Crystal, Space group, Case, Functional, Remark, Atomic volume [A^3/atom], experiment
GeNbRu, P-6m2, -, LDA, -, 14.8, -
Ca2NiAu3Ga4, P-4m2, +1.2% biaxial strain in the (100) plane, MACE-MPA-0 (machine-learned potential), -, 20.2, -
CuGaHg₂Se₄, Ama2, -, PET-OMat-S (machine-learned potential), -, 26.3, -
NbRh2Zn, I4/mmm, -, PET-OMat-S (machine-learned potential), -, 15.0, -
Zr2Ti2Zn, Cmmm, -, PBEsol, -, 18.3, -
CaGe₄O₄, I4₁/amd, -, BEEF-vdW, doubtful: it relaxed to a cell whose proportions differ from the given one's by over 8%, 24.3, -
ordered Hf₀.₅Ti₀.₅O₂, P-42₁m, +0.8% biaxial strain in the (001) plane, PET-MAD-S 1.6 (machine-learned potential), -, 11.6, -
BaGa₄Mg, P6/mmm, -, SCAN+rVV10, -, 22.4, -
MgLuNi4, F-43m, -, mBEEF, -, 13.5, -
B2 MnPd, Pm-3m, -1.2% biaxial strain in the (001) plane, HSE06, not the ground state, 15.8, unstrained MnPd (Pm-3m): volume 15.63 Å³/atom (diffraction)
CFSr, C2/m, -1.5% biaxial strain in the (001) plane, r2SCAN, -, 17.4, -
CaOSnSr₂, P4/mmm, -, MS1, -, 26.2, -